Calculated properties

At the PBEsol level, orthorhombic ZnSiN$_2$ (+0.75% uniaxial strain parallel to [100]) shows a cell length a of 5.280 Å, a b lattice parameter of 6.224 Å, a length of lattice vector c of 5.024 Å, a ρ$_{calc}$ of 4.887 g/cm^3, an average nearest-neighbor distance of 1.816 Å and a minimum first-shell distance around Zn of 2.022 Å. As measured, ZnSiN2 (Pna21) has a = 5.246, b = 6.28, c = 5.022 Å (powder XRD, on the paper's own axes).
According to LDA, ordered Ta$_{0.25}$Nb$_{0.75}$N (space group P3m1, no. 156) (under an applied pressure of 6 GPa) has a cell length a of 2.923 Å, a length of lattice vector c of 11.11 Å, a ρ$_{calc}$ of 10.42 g/cm^3, an average nearest-neighbor distance of 2.170 Å, a minimum first-shell distance around Nb of 2.161 Å and a longest Nb bond length in the first coordination shell of 2.233 Å.
At the PBEsol level, ordered In$_{0.625}$Ga$_{0.375}$Te (space group C2, no. 5) (ε$_{biax}$ = +0.8% in the (100) plane) shows a cell length a of 11.53 Å, a b lattice parameter of 7.016 Å, a length of lattice vector c of 11.76 Å, a ρ$_{calc}$ of 6.303 g/cm^3, an average nearest-neighbor distance of 2.810 Å and a minimum first-shell distance around In of 2.811 Å.
According to PBE, Li2GeTeO6 (space group R3) has a cell length a of 5.061 Å, a length of lattice vector c of 13.24 Å, a ρ$_{calc}$ of 5.259 g/cm^3, an average nearest-neighbor distance of 1.928 Å, a minimum first-shell distance around Ge of 1.893 Å and a longest Ge bond length in the first coordination shell of 1.973 Å. In experiments on it, a = 5.008, c = 14.342 Å (diffraction).
According to PBEsol, TiHfSnPbO$_6$ (space group F$\bar{4}$3m, no. 216) (under an applied pressure of 6 GPa) has a cell length a of 7.945 Å, a ρ$_{calc}$ of 8.586 g/cm^3, an average nearest-neighbor distance of 2.117 Å, a minimum first-shell distance around Ti of 1.929 Å, a longest Ti bond length in the first coordination shell of 1.929 Å and a volumetric strain of -2.973 %.
At the r2SCAN level, Ti4TaW3C4 (space group Cm) shows a cell length a of 10.58 Å, a b lattice parameter of 5.900 Å, a length of lattice vector c of 5.958 Å, a ρ$_{calc}$ of 10.50 g/cm^3, an average nearest-neighbor distance of 2.101 Å and a conventional unit cell angle β of 124.2 °.
According to r2SCAN+D3(BJ), ordered SnS$_{0.5}$Se$_{1.5}$ (space group P$\bar{3}$m1, no. 164) (ε$_{biax}$ = -0.5% in the (0001) plane) has a cell length a of 3.766 Å, a length of lattice vector c of 24.70 Å, a ρ$_{calc}$ of 5.544 g/cm^3, an average nearest-neighbor distance of 2.664 Å, a minimum first-shell distance around S of 2.603 Å and a longest S bond length in the first coordination shell of 2.603 Å.
At the PBE level, Al$_2$GaFe (space group P4$_2$/mnm, no. 136) shows a cell length a of 6.242 Å and a length of lattice vector c of 6.473 Å.
At the PBE+D3(BJ) level, NbCl$_4$ (space group C2/m, no. 12) (under an applied pressure of 1 GPa) shows a cell length a of 11.45 Å, a b lattice parameter of 6.756 Å, a length of lattice vector c of 8.048 Å, a ρ$_{calc}$ of 3.371 g/cm^3, an average nearest-neighbor distance of 2.371 Å and a minimum first-shell distance around Cl of 2.304 Å. Experiment gives NbCl4 (C2/m) b = 6.823 Å (X-ray diffraction, on the paper's own axes). Experiment gives NbCl4 (monoclinic, C2/m) at ambient pressure a density of 3.2 g/cm³ (298 K).
According to r2SCAN, MoHfTi$_2$C$_4$ (space group C2/m, no. 12) (-2.4% uniaxial strain parallel to [010]) has a cell length a of 10.40 Å, a b lattice parameter of 3.047 Å, a length of lattice vector c of 5.429 Å, a ρ$_{calc}$ of 8.202 g/cm^3, an average nearest-neighbor distance of 2.174 Å and a minimum first-shell distance around Hf of 2.232 Å.
At the LDA level, Ni$_6$FeMn (space group P4/mmm, no. 123) (+3% uniaxial strain parallel to [001]) shows a cell length a of 4.842 Å, a length of lattice vector c of 3.559 Å, a ρ$_{calc}$ of 9.213 g/cm^3, an average nearest-neighbor distance of 2.413 Å, a minimum first-shell distance around Ni of 2.406 Å and a longest Ni bond length in the first coordination shell of 2.477 Å.
At the rVV10 level, ordered W$_{0.5}$Mo$_{0.5}$STe (space group P$\bar{6}$m2, no. 187) (ε$_{biax}$ = -1.6% in the (0001) plane) shows a cell length a of 3.344 Å, a length of lattice vector c of 13.44 Å, a ρ$_{calc}$ of 7.642 g/cm^3, an average nearest-neighbor distance of 2.602 Å, a minimum first-shell distance around W of 2.738 Å and a longest W bond length in the first coordination shell of 2.738 Å.
According to PBE, CuV$_4$As (space group P4/mcc, no. 124) has a cell length a of 5.736 Å and a length of lattice vector c of 5.032 Å.
According to PBE+D3(BJ), SnTiS$_4$ (space group P$\bar{3}$m1, no. 164) (under an applied pressure of 3 GPa) has a cell length a of 3.491 Å, a length of lattice vector c of 10.84 Å, a ρ$_{calc}$ of 4.279 g/cm^3, an average nearest-neighbor distance of 2.480 Å, a minimum first-shell distance around Sn of 2.526 Å and a longest Sn bond length in the first coordination shell of 2.526 Å.
At the rev-vdW-DF2 level, MoNb$_3$S$_8$ (space group Pmm2, no. 25) (+1% uniaxial strain parallel to [001]) shows a cell length a of 3.279 Å, a b lattice parameter of 12.13 Å, a length of lattice vector c of 5.760 Å, a ρ$_{calc}$ of 4.574 g/cm^3, an average nearest-neighbor distance of 2.452 Å and a minimum first-shell distance around Nb of 2.459 Å.
At the PBE level, ordered Ta$_{0.5}$Nb$_{0.5}$As$_{0.5}$P$_{0.5}$ (space group Imm2, no. 44) (ε$_{biax}$ = +0.8% in the (001) plane) shows a cell length a of 3.417 Å, a b lattice parameter of 3.444 Å, a length of lattice vector c of 11.52 Å, a ρ$_{calc}$ of 9.301 g/cm^3, an average nearest-neighbor distance of 2.572 Å and a minimum first-shell distance around Ta of 2.538 Å.
According to r2SCAN+D3(BJ), ordered Sn$_{0.5}$Ge$_{0.5}$Se$_2$ (space group P$\bar{3}$m1, no. 164) has a cell length a of 3.712 Å, a length of lattice vector c of 12.34 Å, a ρ$_{calc}$ of 5.718 g/cm^3, an average nearest-neighbor distance of 2.638 Å, a minimum first-shell distance around Se of 2.593 Å and a longest Se bond length in the first coordination shell of 2.682 Å.
According to LDA, ordered W$_{0.125}$Mo$_{0.875}$ (space group P2/m, no. 10) (ε$_{biax}$ = -1.2% in the (100) plane) has a cell length a of 2.737 Å, a b lattice parameter of 8.720 Å, a length of lattice vector c of 5.113 Å, a ρ$_{calc}$ of 11.82 g/cm^3, an average nearest-neighbor distance of 2.673 Å and a minimum first-shell distance around W of 2.680 Å.
At the PBEsol level, Ge2Bi2SeSTe3 (space group Cm) shows a cell length a of 13.15 Å, a b lattice parameter of 5.925 Å, a length of lattice vector c of 9.367 Å, a ρ$_{calc}$ of 6.736 g/cm^3, an average nearest-neighbor distance of 2.727 Å and a conventional unit cell angle β of 134.5 °.
At the PBE level, rhodochrosite (manganese carbonate) (space group R3̄c, No. 167) shows a cell length a of 4.806 Å, a length of lattice vector c of 15.76 Å, a ρ$_{calc}$ of 3.633 g/cm^3, an average nearest-neighbor distance of 1.481 Å, a minimum first-shell distance around C of 1.300 Å and a longest C bond length in the first coordination shell of 1.300 Å. Experimentally, it has a = 4.772, c = 15.637 Å (diffraction) and a density of 3.7 g/cm³ (rhodochrosite, at STP).
According to PBE, CuGd$_2$O$_4$ (space group I4/mmm, no. 139) (ε$_{biax}$ = +1.5% in the (001) plane) has a cell length a of 3.971 Å, a length of lattice vector c of 11.88 Å, a ρ$_{calc}$ of 7.833 g/cm^3, an average nearest-neighbor distance of 2.168 Å, a minimum first-shell distance around Cu of 1.985 Å and a longest Cu bond length in the first coordination shell of 1.985 Å. Measurements on unstrained CuGd2O4 (tetragonal, I4/mmm) find a = 3.89, c = 11.85 Å.
According to PBEsol, Al$_3$Ga$_2$InN$_6$ (space group Cm, no. 8) (+1.5% uniaxial strain parallel to [100]) has a cell length a of 5.633 Å, a b lattice parameter of 9.555 Å, a length of lattice vector c of 5.155 Å, a ρ$_{calc}$ of 5.018 g/cm^3, an average nearest-neighbor distance of 1.924 Å and a minimum first-shell distance around Ga of 1.958 Å.
At the PBE level, Fe (space group I4/mmm) shows a cell length a of 2.419 Å, a length of lattice vector c of 3.676 Å, a ρ$_{calc}$ of 8.622 g/cm^3 and an average nearest-neighbor distance of 2.419 Å. Measurements on Fe (bcc, Im-3m) find a density of 7.8 g/cm³.
According to PBE, Hf4TiCN4 (space group R3m) has a cell length a of 3.192 Å, a length of lattice vector c of 38.92 Å, a ρ$_{calc}$ of 12.04 g/cm^3, an average nearest-neighbor distance of 2.235 Å, a minimum first-shell distance around Hf of 2.216 Å and a longest Hf bond length in the first coordination shell of 2.318 Å.